Crystal; Symmetry; Case; Theory; Remark; E_surf [J/m^2]; measured
Ni3Sn; #59; (100) slab, film 8.4 angstroms in thickness; GGA-PBE; doubtful: it includes the strain energy of another functional's geometry; 1.2; -
InGaS3; #161; (11-20) slab, film 6.4 angstroms in thickness; PET-OMAD-S (machine-learned potential); -; 0.4; -
PtCoO2 delafossite; -; (11-20) slab, film 8.4 angstroms in thickness; r2SCAN+rVV10; doubtful: it includes the strain energy of another functional's geometry; 2.3; -
AlBN2; #156; (11-20) slab, film 5.7 angstroms in thickness; PET-OMAD-S (machine-learned potential); -; 0.8; -
PbCdTe2; #166; (11-20) slab, film 4.4 angstroms in thickness; GGA-PBEsol; doubtful: it includes the strain energy of another functional's geometry; 0.2; -
Ga2Cu; #225; (110) slab, film 4.1 angstroms in thickness; MACE-MPA-0 (machine-learned potential); -; 0.7; -
ordered AlSe0.5S0.5; #31; (100) slab, film 9.4 angstroms in thickness; DFT-LDA; doubtful: it includes the strain energy of another functional's geometry; 0.7; -
Li2Sn5; P4/mbm; (100) surface, 10.2 Å film; GGA-PBEsol; -; 0.6; -
TiSnS4; Imma; (110) surface, 10.0 Å film; MACE-MPA-0 (machine-learned potential); -; 0.3; -
VMoAs2; P-3m1; (10-10) surface, 11.4 Å film; GGA-PBE; -; 1.3; -
ordered MnP0.5As0.5; #26; (010) slab, film 11.8 angstroms in thickness; AM05; doubtful: it includes the strain energy of another functional's geometry; 2.3; -
CuPt-ordered GaAs0.5Sb0.5; -; (11-20) slab, film 6.3 angstroms in thickness; GGA-PBE; -; 0.5; -
ordered Hf0.5Zr0.5C; #166; (10-10) slab, film 4.7 angstroms in thickness; GGA-PBE; doubtful: it includes the strain energy of another functional's geometry; 4.0; -
Mo; Im-3m; (001) surface, 15.8 Å film; r2SCAN meta-GGA; doubtful: it includes the strain energy of another functional's geometry; 3.5; Mo (Im-3m): mean surface energy 3 J/m²
FeTi2S4; #12; (001) slab, film 10.0 angstroms in thickness; GGA-PBE; doubtful; 1.5; -
NaBiS2; #166; (11-20) slab, film 16.3 angstroms in thickness; rSCAN; doubtful: it includes the strain energy of another functional's geometry; 0.5; -
D011 NiAl3; -; (010) slab, film 3.7 angstroms in thickness; GGA-PBE; -; 1.7; -
GeSn2N4; #11; (010) slab, film 5.0 angstroms in thickness; vdW-DF-cx; doubtful: it includes the strain energy of another functional's geometry; 1.7; -
RbFe2As2; #139; (101) slab, film 10.7 angstroms in thickness; GGA-PBEsol; -; 1.0; -
TaW; Cmme; (010) surface, 11.5 Å film; EAM (force field); -; 2.2; -
ordered Ge0.5SiSn0.5C; #119; (100) slab, film 5.3 angstroms in thickness; r2SCAN meta-GGA; doubtful: it includes the strain energy of another functional's geometry; 1.5; -
beta-Sn3N4; #176; (0001) slab, film 5.2 angstroms in thickness; PBE+D3; doubtful: it includes the strain energy of another functional's geometry; 1.7; -
Al; #225; (110) slab, film 8.5 angstroms in thickness; r2SCAN meta-GGA; doubtful: it includes the strain energy of another functional's geometry; 1.1; Al (fcc, Fm-3m): mean surface energy 1.14 J/m²
hcp Cu; #194; (10-10) slab, film 13.1 angstroms in thickness; r2SCAN meta-GGA; doubtful: it includes the strain energy of another functional's geometry; 1.6; Cu (Fm-3m): mean surface energy 1.75 J/m² (in ultra high vacuum or helium)